Calculated properties

1. Sn2STe in Cm: optB88-vdW calculated bandgap 0.00 eV
2. monoclinic ordered Hf0.5Zr0.5Se2 in P21/m, no. 11, 2D slab, 1 layer: HSE06@PBE calculated bandgap 1.26 eV
3. monoclinic Te2GeO6(010) surface in P21/c, no. 14, 13.8 Å film: HSE06@PBE calculated bandgap 4.02 eV
4. Ga3SeS2 in C2/m, sheet, 1 layer: r2SCAN+rVV10 calculated bandgap 2.67 eV
5. orthorhombic Ca2PbO4(010) surface in Pbam, no. 55, 5.0 Å film: HSE06@PBE calculated bandgap 3.03 eV [measured: bulk Ca2PbO4 (orthorhombic, Pbam): band gap = 2.94 eV (powder)]
6. monoclinic BiSb3S2Te4 in Cm, no. 8: HSE06@PBE calculated bandgap 0.69 eV
7. triclinic SnSiGe2O8 in P-1, no. 2: HSE06@PBE calculated bandgap 3.67 eV
8. PtPd2 in I4/mmm, (001) surface, 5.9 Å film: PW91 calculated bandgap 0.00 eV
9. rhombohedral ZnGePAs(11-20) surface in R3m, no. 160, 6.0 Å film: WC calculated bandgap 0.00 eV
10. Li2ClF in P4/mmm: HSE06@PBE calculated bandgap 7.91 eV
11. monoclinic Cu2InGaW4O16 in C2, no. 5: HSE03 calculated bandgap 1.40 eV
12. tetragonal YScInN3 in I4mm, no. 107: PBE calculated bandgap 0.63 eV
13. cubic CoSbS(001) surface in P213, no. 198, 8.8 Å film: HSE06 (remark: doubtful: the step to a band edge, which was taken from another method's bands, may not hold here) calculated bandgap 1.12 eV [measured: bulk CoSbS (Pbca): band gap = 0.69 eV (polycrystal, Arrhenius slope of the intrinsic resistivity above 700 K)]
14. CoCuSi2, (010) slab, about 12 Å thick (on the ordered crystal's own axes), with Au for the outermost Cu: LDA calculated bandgap 0.00 eV
15. Au4O3S3 in C2, (100) surface, 8.6 Å film: LDA calculated bandgap 0.28 eV
16. orthorhombic Hf2CN(010) surface in Pmmn, no. 59, 9.1 Å film: LDA calculated bandgap 0.00 eV
17. B2 ScRh in Pm-3m, no. 221: rVV10 calculated bandgap 0.00 eV [measured: band gap = 0 eV (CsCl type, a metal, no gap)]
18. orthorhombic ordered Zr0.25Ti0.75O2(100) surface in Cmmm, no. 65, 9.7 Å film: HSE06 calculated bandgap 3.08 eV
19. TaNbP2 in Imm2: PBE calculated bandgap 0.00 eV
20. orthorhombic ordered Si0.5Ge0.5 in Imm2, no. 44: HSE06@PBE calculated bandgap 1.01 eV [measured: Si0.5Ge0.5 (alloy, amorphous): optical gap = 1.45 eV (film, hydrogenated a-Si,Ge:H, about 50 at.% Ge, glow discharge, Tauc plot)]
21. trigonal ordered CdSe0.5Te0.5 in P3m1, no. 156: PBE calculated bandgap 0.25 eV
22. monoclinic InScGaAlO6 in Cm, no. 8: LAK calculated bandgap 3.64 eV
23. tetragonal ordered CdS0.5Se0.5 in P-4m2, no. 115: PBE0 calculated bandgap 2.31 eV
24. monoclinic Pb6SSe5 in C2/m, no. 12: HSE06@PBE calculated bandgap 0.80 eV